[RPBE] ordered CdSn0.5Si0.25Ge0.25O3 [R-3]: harmonic mean of the directional hole effective masses = 2.177 m0
[GGA-PBEsol] AgAlSSe [Cc]: harmonic mean of the directional hole effective masses = 0.440 m0
[rev-vdW-DF2] ordered Hg0.5Zn0.5Se [P-3m1] (remark: doubtful: the gap is so narrow that the bands may be inverted): harmonic mean of the directional hole effective masses = 0.134 m0
[GGA-PBE] tantalum pentoxide (Ta2O5) [Pmmn], (010) in-plane biaxial strain of -1%: harmonic mean of the directional hole effective masses = 2.198 m0, strain energy = 3.208 meV/atom, average in-plane normal stress (+ tensile, − compressive) = -3.856 GPa
[GGA-PBEsol] cubic cesium germanium iodide (remark: doubtful: the gap is so narrow that the bands may be inverted): harmonic mean of the directional hole effective masses = 0.029 m0
[PBE+U] BaSrTi2O6 [R3m], +1% biaxial strain in the (0001) plane: harmonic mean of the directional hole effective masses = 1.242 m0
[GGA-PBEsol] BaPbS2 [R-3m], -2% [11-20] uniaxial strain (remark: doubtful): harmonic mean of the directional hole effective masses = 0.350 m0
[DFT-LDA] lanthanum oxyselenide (La2O2Se) [P-3m1], -1% [0001] uniaxial strain: harmonic mean of the directional hole effective masses = 1.002 m0
[rev-vdW-DF2] δ-gallium selenide, -0.5% [11-20] uniaxial strain: harmonic mean of the directional hole effective masses = 0.197 m0, strain energy = 0.181 meV/atom, uniaxial stress (+ tensile, − compressive) = -0.417 GPa [experimental value: GaSe (P63mc): hole mass 1.33 m_e (film, 2 layers, in the basal plane, room-temperature ARPES)]
[r2SCAN+D3(BJ)] ordered In0.5Ga0.5Se [P3m1], (0001) plane strained biaxially by +1.5%, remaining dimensions unchanged: harmonic mean of the directional hole effective masses = 0.270 m0, strain energy = 3.647 meV/atom, average in-plane normal stress (+ tensile, − compressive) = 1.510 GPa
[mBJ] Zn3SeTe2 [I-4m2], +2.4% [001] uniaxial strain: harmonic mean of the directional hole effective masses = 0.329 m0
[optB88-vdW] iron arsenic sulfide (FeAsS) [P21/c], (100) in-plane biaxial strain of -1% (remark: doubtful): harmonic mean of the directional hole effective masses = 1.404 m0